Task: estimate the hybrid DFT (HSE06) result for MgCN2 (space group C2/m, no. 12).
Answer: calculated electronic band gap 5.12 eV

Task: estimate the r2SCAN+rVV10 result for Cu2NiSiS3Te (space group Cm, no. 8).
Answer: calculated electronic band gap 0.00 eV

Q: What does hybrid DFT (HSE06) give for LiTe (space group P-1, no. 2)?
A: The calculated electronic band gap is 0.93 eV.

Q: What does hybrid DFT (HSE06) give for Ba2SrMg (space group P4/mmm) (on the lattice of Ba2SrZn)?
A: The calculated electronic band gap is 0.00 eV.

Task: estimate the hybrid DFT (HSE06) result for MgZn2SeTe2 (space group I-4m2).
Answer: calculated electronic band gap 2.32 eV

Task: estimate the SOGGA result for BeCd2ZnSe4 (space group R3m, no. 160).
Answer: calculated electronic band gap 0.91 eV

Q: What does hybrid DFT (HSE06) give for GaAl2N3 (space group P3m1, no. 156) (uniaxially strained by -1% along [0001])?
A: The calculated electronic band gap is 4.32 eV.
In experiments on GaAl2N3 (alloy, P63mc), the band gap is 4.87 eV (film, optical transmittance and reflectance).

Task: estimate the CAM-B3LYP result for GaAl2B2N5 (space group R3m, no. 160).
Answer: calculated electronic band gap 7.11 eV

Q: What does DFT (PBEsol) give for RuAg (space group P3m1, no. 156) (same cell size and shape as RuIr)?
A: The calculated electronic band gap is 0.00 eV.

Task: estimate the hybrid DFT (HSE06) result for CsCdGaCl6 (space group P312, no. 149).
Answer: calculated electronic band gap 5.04 eV

Task: estimate the vdW-DF3-opt1 result for rutile SnO2 (uniaxially strained by -2% along [001]).
Answer: calculated electronic band gap 1.08 eV
In experiments on SnO2 (P42/mnm), the band gap is 3.6 eV (n-type).

Task: estimate the DFT (r2SCAN) result for GeSi5 (space group Imm2, no. 44) (uniaxially strained by -0.75% along [010]).
Answer: calculated electronic band gap 0.68 eV